Computed values

(1 1 0) CuPd₅Mg₄ surface in P4/mmm, 8.9 Å slab by GGA-PBEsol (remark: doubtful) -> average DOS within approximately ±0.2 eV of the Fermi level 0.394 states/eV per atom
BiSbAs₂ in Pm by vdW-DF2 -> average DOS within approximately ±0.4 eV of the Fermi level 0.138 states/eV per atom
A15 PtTi₃, Ir_Ti defect, 1 in every 24 substituted by GGA-PBEsol -> energy of substitution -1.25 eV
CaYCu2Ga4 in Amm2, (110) surface, 3.6 Å film by SevenNet-l3i5 (machine-learned potential) -> E_surf 0.89 J/m2
(112̄0) C40 TaGe₂ surface, 6.6 Å slab by HSE -> average DOS within approximately ±0.2 eV of the Fermi level 0.367 states/eV per atom
CaGeO3 wollastonite in P-1, Bi substituting for Ge (site 2 of 3), 1 in 6 by HSE -> energy of substitution 4.40 eV
LuGaB2O6 in R-3 by GGA-PBEsol -> B0 178 GPa
Tl3ClBr2 in Immm by GGA-PBEsol -> computed E_gap 1.90 eV
Mg6LaSc in P4/mmm, neutral Sc-on-La antisite, 32-atom cell, from the pure elements by optB86b-vdW (remark: doubtful: it includes the strain energy of another functional's geometry) -> ΔEf 0.47 eV
Sn₃Pd₁₂W in P4/mmm, V_Pd× defect (site 3 of 5), 32-atom simulation cell by r2SCAN+D3(BJ)-ATM -> average DOS within approximately ±0.4 eV of the Fermi level 0.499 states/eV per atom
Co₆Sc₂B in Fm3̄m, Co_Sc× defect, supercell size: 36 atoms, reference: pure elements by AM05 (remark: doubtful: it includes the strain energy of another functional's geometry) -> ΔEf 1.61 eV
CaIrFeGe2 in I-4m2 by GGA-PBEsol -> average DOS within approximately ±0.4 eV of the Fermi level 0.692 states/eV per atom, near-EF spin polarization -38.27 %, max. atomic spin moment ms 0.774 μB
m-HfO₂ by r2SCAN+D3(BJ) -> mean atomic volume 11.4 Å³ per atom [experiment: volume 11.53 Å³/atom (diffraction)]
Sn2SiGe2 in C2/m, (100) surface, 9.4 Å film by TM (remark: doubtful) -> average DOS within approximately ±0.2 eV of the Fermi level 0.553 states/eV per atom
AgPt₇ in Fm3̄m, Ag_Pt× defect (next to 12 Pt), 32-atom simulation cell by r²SCAN -> average DOS within approximately ±0.4 eV of the Fermi level 1.073 states/eV per atom
Ta3Pd in Pm-3n, neutral Pd-on-Ta antisite, 32-atom cell, Pd-rich by OFR2 (remark: doubtful: it includes the strain energy of another functional's geometry) -> ΔEf -0.20 eV
NiWTi₂ in Fm3̄m, Mo_Ti defect, 1 in every 16 substituted by HISS -> average DOS within approximately ±0.4 eV of the Fermi level 0.469 states/eV per atom
Sn₂PdLa₈ in C2/m by HSE -> average DOS within approximately ±0.4 eV of the Fermi level 0.804 states/eV per atom
NbTaHf in P3m1 by BEEF-vdW -> average DOS within approximately ±0.2 eV of the Fermi level 1.325 states/eV per atom, mean carrier speed at the Fermi energy 3.011 10⁵ m/s
LiB₆C in Amm2, Be_Li defect, 1 in every 8 substituted by r²SCAN -> unit-cell edge length a 4.706 Å, lattice constant b 8.922 Å, unit-cell parameter c 5.630 Å, mean distance between the dopant and its 12 nearest neighbours 2.343 Å, change in average atomic volume -0.558 %
Ga₂Zn₆SrBa₅ in P1, pair in the far arrangement by r2SCAN+SOC (remark: doubtful: it includes the strain energy of another functional's geometry) -> pair interaction energy E_int (negative values indicate attraction) -0.010 eV
AlGa₂P₃ in Pm, Cd_Al defect (site 1 of 2), 1 in every 4 substituted by GGA-PBEsol -> energy of substitution 1.91 eV
(1 0 0) ScBaP surface in P4/nmm, 10.5 Å slab by r²SCAN -> E_surf 0.81 J/m2
(101̄0) NbTiGe surface in P6̄2m, 5.9 Å slab by r2SCAN+SOC (remark: doubtful: it includes the strain energy of another functional's geometry) -> E_surf 2.45 J/m2
Cu₅Mo in R32 by GGA-PBEsol -> E_f 0.30 eV/atom
Ti₃ScMg₂S₈ in R3̄m by r²SCAN -> average DOS within approximately ±0.4 eV of the Fermi level 0.657 states/eV per atom
Pd₇CaTa₈ in Cm, middle one of the dopant pairs by GGA-PBEsol -> pair interaction energy E_int (negative values indicate attraction) -0.356 eV
Ni₈Pt₂Fe, thin (100)-oriented layer, thickness ≈ 12 Å, indices referred to the ordered cell by AM05 -> average DOS within approximately ±0.2 eV of the Fermi level 1.210 states/eV per atom, near-EF spin polarization -65.00 %, max. atomic spin moment ms 2.720 μB
HfSe3 in P21/m, Be substituting for Se (site 3 of 3), 1 in 24 by PET-OMat-S (machine-learned potential) (remark: doubtful: it includes the strain energy of another functional's geometry) -> energy of substitution 1.35 eV
Ni₂TbGe₂ in I4/mmm by HSE03 -> average DOS within approximately ±0.2 eV of the Fermi level 1.214 states/eV per atom, near-EF spin polarization -63.87 %, max. atomic spin moment ms 6.096 μB
(1 1 0) Bi₃Pt₂Mg₈ surface in Cmmm, 15.3 Å slab by DFT-LDA (remark: doubtful: it includes the strain energy of another functional's geometry) -> E_surf 0.72 J/m2
(112̄0) Zn₂MgP₂ surface in P3̄m1, 7.8 Å slab by HSE -> E_surf 0.81 J/m2